First-principles data

Compound; Symmetry; Case; measured; Theory; Remark; Result
orthorhombic CsRbHg4As2; Pmm2; -; -; SG4; without LO-TO splitting; top optical phonon 131 cm-1
Ta6NbWC4N4; Fmm2; +1% uniaxial strain along [010]; -; r²SCAN; -; "lattice constant a 5.735 Å; lattice constant b 6.011 Å; lattice constant c 20.51 Å; density 13.77 g/cm³; mean distance to the nearest neighbour 2.220 Å; shortest distance from W to its first shell of neighbours 2.228 Å"
Cu2Ga2SSe3; P1; -; -; GGA-PBEsol; doubtful: the gap is so narrow that the bands may be inverted; mean electron mass 0.05 m_e
monoclinic Bi2InO4F; C2/m; biaxial ε∥ = -1.6%, (001) plane; -; r²SCAN; -; "lattice constant a 10.47 Å; lattice constant b 3.371 Å; lattice constant c 6.838 Å; density 9.263 g/cm³; mean distance to the nearest neighbour 2.263 Å; shortest distance from O to its first shell of neighbours 2.207 Å"
RbIrAsO6; P312; -; -; PBEsol+SOC; -; "largest spin moment on one atom 0.456 μB; largest orbital moment on one atom, in size 0.116 μB"
Sc6Zn4CdSi; Cmmm; -; -; GGA-PBEsol; -; "density of states within about 0.4 eV of the Fermi level 0.735 states/eV per atom; shear modulus (Hill average) 43.37 GPa; Young's modulus (Hill average) 111.2 GPa; Poisson's ratio (Hill average) 0.282; longitudinal speed of sound in a polycrystal 5.305 km/s; transverse speed of sound in a polycrystal 2.922 km/s"
Zr8Co3Cu; C222; +0.5% biaxial strain in the (010) plane; -; EAM (force field); -; "energy relative to the unstrained cell 0.552 meV/atom; mean in-plane stress, positive in tension 0.968 GPa"
orthorhombic VBiO3; Pnma; -; -; PBE+U; -; "lattice constant a 5.778 Å; lattice constant b 7.890 Å; lattice constant c 5.492 Å"
fluorite-type GeO2; -; -; GeO2 (P42/mnm): volume = 9.20 Å³/atom (diffraction); optPBE-vdW; -; volume 9.5 Å³/atom
orthorhombic YbI2; Pnnm; shear strain of +5.4% between the [001] and [100] directions; -; GGA-PBEsol; -; "onset of strong absorption (10 per μm) 4.384 eV; reflectance at 589 nm 14.54 %; refractive index at 589 nm 2.232; extinction coefficient at 589 nm 0.000; refractive index at 193 nm 2.072; extinction coefficient at 193 nm 1.765"
trigonal CdSbAs; P3m1; -; -; DFT-LDA; -; volume 23.1 Å³/atom
hexagonal Sb2Te; P-3m1; uniaxial strain ∥ [11-20]: +3%; -; rVV10; -; "density of states within about 0.2 eV of the Fermi level 0.082 states/eV per atom; energy relative to the unstrained cell 4.423 meV/atom; uniaxial stress, positive in tension 1.372 GPa"